DFT results

[DD-r2SCANH] magnesium wolframate (MgWO₄) (#63): theoretical minimum direct energy gap = 7.764 eV; vs measured: MgWO4 (wolframite, monoclinic, P2/c): band gap = 4.06 eV
[HSE06] Pt3Cd (Pm-3m), on the lattice of Pt3Ag (remark: doubtful): ⟨vF⟩ = 5.022 10⁵ m/s